Calculated properties

formula & space group & case & functional & result & lab value \\
\hline
Hg$_2$Ag$_2$GeO$_5$ & C2 & - & r²SCAN+rVV10 & E$_{form}$ -0.8 eV per atom & - \\
ZnFeInO$_4$ (zinc iron indium oxide) & C2/m & - & r²SCAN+U & average volume per atom 12 Å3/atom & - \\
Ta2Ni3CuGa2 & Pn-3m & - & DFT (r2SCAN) & net spin moment 0.0 μ_B/atom & - \\
Cr$_2$MnGe (chromium manganese germanide) & P4/mmm & - & DFT (r2SCAN) & E$_{form}$ 0.0 eV per atom & - \\
La2ScAlO6 & P21/c & - & DFT (r2SCAN) & B$_0$ 178 GPa & - \\
NaMnO2 & P21/c & - & r²SCAN+U & E$_{form}$ -2.0 eV per atom & - \\
YPdSbO5 & P21/c & no spin & DFT (r2SCAN) & average volume per atom 12 Å3/atom & - \\
AgScF$_6$ (silver scandium fluoride) & Fm$\bar{3}$m & - & hybrid DFT (HSE06) & computed minimum vertical gap between the valence and conduction bands 3.18 eV & - \\
Ta2Os3IrAl2 & Pn-3m & - & DFT (r2SCAN) & average volume per atom 15 Å3/atom & - \\
YPtCrO$_5$ (yttrium platinum chromium oxide) & P2$_1$2$_1$2$_1$ & - & r²SCAN+U & maximum local magnetic moment 2.39 μ_B; J$_s$ 0.00 T; energy advantage of parallel spin alignment over the best alternative arrangement -1 meV per magnetic atom & - \\
La$_3$O$_4$F & P$\bar{1}$ & - & DFT (r2SCAN) & mass per unit volume 5.83 g/cm^3; energy above the convex hull of competing phases 30 meV atom⁻¹; cohesive energy 6.83 eV per atom & - \\
Ba2AuAs & Fm-3m & - & hybrid DFT (HSE06) & computed minimum vertical gap between the valence and conduction bands 1.24 eV & - \\
ScC$_3$N$_5$ & Imm2 & - & r²SCAN+rVV10 & mass per unit volume 2.32 g/cm^3; energy above the convex hull of competing phases 244 meV atom⁻¹; cohesive energy 6.02 eV per atom & - \\
NaMnNbO$_3$ (sodium manganese niobium oxide) & P3m1 & - & r²SCAN+U & average volume per atom 11 Å3/atom & - \\
ScRu3Au & Pbcm & - & DFT (r2SCAN) & mass per unit volume 11.55 g/cm^3; energy above the convex hull of competing phases 95 meV atom⁻¹; cohesive energy 5.56 eV per atom; DOS at the Fermi level 0.77 per eV per atom & - \\
TlOsO$_3$ (thallium osmium oxide) & P$\bar{3}$1c & - & DFT (r2SCAN) & net spin moment 0.0 μ_B/atom & - \\
Cs$_2$HgS$_2$ (cesium mercury sulfide) & I4/mmm & - & r²SCAN+rVV10 & net spin moment 0.0 μ_B/atom & - \\
Co2Pd5AlS2 & I4/mmm & (001) surface & DFT (r2SCAN) & surface energy γ 0.8 J m⁻² & - \\
NaAuHfO$_3$ (sodium gold hafnium oxide) & C2/m & no spin & DFT (r2SCAN) & mass per unit volume 8.65 g/cm^3; cohesive energy 5.58 eV per atom & - \\
MnYb$_3$AsF$_5$ & P6$_3$mc & - & r²SCAN+U & net spin moment 0.0 μ_B/atom & - \\
MgLa$_2$GeO$_6$ & Cc & - & hybrid DFT (HSE06) & computed minimum vertical gap between the valence and conduction bands 5.37 eV & - \\
HfInBiSe (hafnium indium bismuth selenide) & Cmm2 & - & r²SCAN+rVV10 & average volume per atom 25 Å3/atom & - \\
Ti$_3$Cu$_3$Sb$_4$ (titanium copper antimonide) & R$\bar{3}$m & - & r²SCAN+rVV10 & E$_{form}$ -0.3 eV per atom & - \\
intermetallic MnFe$_2$ & Fd$\bar{3}$m & double counting: fixed, bands: r2scan, kelvin: 600 & r²SCAN+DMFT at 600 K with a fixed double counting, paramagnetic & DMFT-calculated electronic gap of the paramagnet 0.0 eV; max. long-lived local moment m$_z$ (DMFT, PM phase) 3.52 μ_B; highest DMFT-calculated instantaneous local moment along the quantization axis 3.70 μ_B & - \\
Ti$_2$MnNiN$_4$ & Pc, No. 7 & - & DFT (r2SCAN) & computed minimum vertical gap between the valence and conduction bands 0.66 eV & - \\
Zn$_2$NiO$_3$ (zinc nickel oxide) & P$\bar{3}$m1 & - & r²SCAN+U & rigidity modulus 82 GPa; modulus of elasticity in tension 215 GPa & - \\
GeMoSe$_5$ & P2$_1$ & - & r²SCAN+rVV10 & net spin moment 0.0 μ_B/atom & - \\
CsW$_4$O$_{12}$ (cesium tungsten oxide) & Im$\bar{3}$m & - & DFT (r2SCAN) & E$_{form}$ -2.2 eV per atom & - \\
LiAlH$_4$ (lithium aluminium hydride) & Pnma & - & DFT (r2SCAN) & average volume per atom 9 Å3/atom & LiAlH4 (P21/c): volume = 11.47 Å³/atom (diffraction) \\
Lu$_4$Cu$_4$O$_9$ (lutetium copper oxide) & P2$_1$/m & - & r²SCAN+U & rigidity modulus 43 GPa; modulus of elasticity in tension 117 GPa & - \\
TaHf$_2$C$_2$N & P$\bar{3}$m1 & - & DFT (r2SCAN) & average volume per atom 12 Å3/atom & - \\
ordered Mg$_{0.5}$Zn$_{2.5}$Os & Amm2 & - & DFT (r2SCAN) & rigidity modulus 42 GPa; modulus of elasticity in tension 114 GPa & - \\